Simulation summary

r²SCAN gives Ga9SnBi2 [P4/mmm] a D(E) averaged from about 0.4 eV below to about 0.4 eV above EF of 0.412 states/eV per atom. GGA-PBEsol gives Pt10CdIn [Cmmm] a D(E) averaged from about 0.4 eV below to about 0.4 eV above EF of 0.857 states/eV per atom. PBEsol+U+SOC predicts that Mg2GdAg [I4/mmm] (at 1.5 GPa) has a D(E) averaged from about 0.4 eV below to about 0.4 eV above EF of 0.453 states/eV per atom, a maximum local spin moment of 7.015 Bohr magnetons and a max. abs. orbital moment on a single atom of 0.012 Bohr magnetons. r²SCAN gives brunogeierite (GeFe2O4) (under biaxial strain of -1% in the (111) plane) (remark: doubtful: the run may have ended in a false, metastable or unconverged electronic or spin state) a D(E) averaged from about 0.4 eV below to about 0.4 eV above EF of 0.421 states/eV per atom, a maximum local spin moment of 3.692 Bohr magnetons, an E_strained − E_unstrained of 5.981 meV atom⁻¹ and an average of the two in-plane principal stresses (tension taken as positive) of -1.854 GPa. Measurements on GeFe2O4 (Fd-3m) find an ordered moment of 4.05 μB (for Fe, the largest amplitude of a modulated moment, at 1.8 K, by neutron diffraction, on a powder). vdW-DF-cx gives Ti8SiC3 [R-3m] (+2.4% biaxial strain in the (10-10) plane) a D(E) averaged from about 0.4 eV below to about 0.4 eV above EF of 0.744 states/eV per atom. r²SCAN predicts that Cd7S5SeTe [R3m] (under 4.5 GPa) has a D(E) averaged from about 0.4 eV below to about 0.4 eV above EF of 0.086 states/eV per atom. BEEF-vdW gives NbW5Mo6 [Immm] a D(E) averaged from about 0.4 eV below to about 0.4 eV above EF of 0.506 states/eV per atom. GGA-PBEsol gives TaSiC2 [P3m1] (under biaxial strain of -0.8% in the (0001) plane) a D(E) averaged from about 0.4 eV below to about 0.4 eV above EF of 0.340 states/eV per atom, an E_strained − E_unstrained of 2.153 meV atom⁻¹ and an average of the two in-plane principal stresses (tension taken as positive) of -3.410 GPa.